DFT results

PBE+D3(BJ) run on tetragonal In1 Te5 Tl1 (space group No. 82), I-4 order with 33% unlike pairs finished: formation energy = -0.19 eV per atom
DFT-PBEsol run on rhombohedral C4 Nb3 Zr1 (space group No. 166), -1% biaxial strain in the (0001) plane finished: volume = 11.2 Å³ per atom
RPBE run on zinc-blende CuCl (space group No. 216), -1% uniaxial strain along [001] finished: energy relative to the unstrained cell = 0.135 meV/atom, uniaxial stress, positive in tension = -0.165 GPa
DFT-PBEsol run on trigonal As1 Ga3 P2 (space group No. 156) (remark: doubtful) finished: static dielectric constant = 13.7
PET-MAD-S 1.6 (machine-learned potential) run on Nb2CSn MAX phase (space group No. 194) finished: lowest optical phonon at the zone centre (negative if imaginary) = 65.75 cm⁻¹
DFT-PBE run on cubic As1 Te1 (space group No. 225), +2.4% uniaxial strain along [111] (remark: doubtful) finished: density of states within about 0.2 eV of the Fermi level = 0.577 states/eV per atom, mean Fermi velocity = 14.16 10⁵ m/s, energy relative to the unstrained cell = 1.313 meV/atom
DFT-PBEsol run on monoclinic As2 Cd3 Pd3 (space group No. 6), on the lattice of Pd3Cd3Sb2 finished: mean distance to the nearest neighbour = 2.686 Å, mean distance from the As site to its first shell of neighbours = 2.903 Å
DFT (LDA) run on Ga1 Ge1 Sb1 Te4, nanosheet (remark: doubtful) finished: ionization energy = 5.24 eV
DFT-PBE run on trigonal Ba1 C1 Te1 Zn2 (space group No. 156) finished: lowest optical phonon at the zone centre (negative if imaginary) = 60.13 cm⁻¹
DFT-PBEsol run on Ba3Mn2O8 (space group R-3m), +1% uniaxial strain along [0001] finished: lattice constant a = 5.640 Å, lattice constant c = 21.46 Å, density = 5.476 g/cm³, mean distance to the nearest neighbour = 1.911 Å, shortest distance from Mn to its first shell of neighbours = 1.677 Å, longest distance from Mn to its first shell of neighbours = 1.698 Å; vs experiment: unstrained Ba3Mn2O8 (R-3m): density 5.25 g/cm³; unstrained Ba3Mn2O8 (rhombohedral (hexagonal setting), R-3m): a = 5.711, c = 21.444 Å (powder, 300 K, hexagonal setting, diffraction)
vdW-DF-cx run on trigonal Li1 S6 Ti3 (space group No. 164), +3% biaxial strain in the (0001) plane, other dimensions held finished: calculated band gap = 0.00 eV
PET-OMat-S (machine-learned potential) run on rhombohedral ordered HfGe0.5Sn0.5 (space group No. 160) finished: lowest optical phonon at the zone centre (negative if imaginary) = 80.89 cm⁻¹
BLYP run on tetragonal Ca2 La1 Nb1 O6 (space group No. 123) finished: density of states within about 0.2 eV of the Fermi level = 0.175 states/eV per atom
DFT-PBE run on Tl2CrMnCl6 (space group P4/mmm) finished: volume = 25.3 Å³ per atom
DFT-PBEsol run on rhombohedral AgBiSe2 (space group R-3m), +3.6% uniaxial strain along [11-20], other dimensions held finished: lowest optical phonon at the zone centre (negative if imaginary) = 49.64 cm⁻¹
rev-vdW-DF2 run on macedonite (PbTiO3) finished: elastic constant C13 = 72.60 GPa, elastic constant C33 = 51.67 GPa, elastic constant C44 = 58.28 GPa, Poisson's ratio (Hill average) = 0.252, longitudinal speed of sound in a polycrystal = 4.285 km/s, transverse speed of sound in a polycrystal = 2.467 km/s; vs experiment: C13 70 GPa (tetragonal), C33 60 GPa (single crystal, Brillouin scattering), C44 71 GPa (single crystal, Brillouin scattering), Poisson's ratio 0.2 (tetragonal perovskite)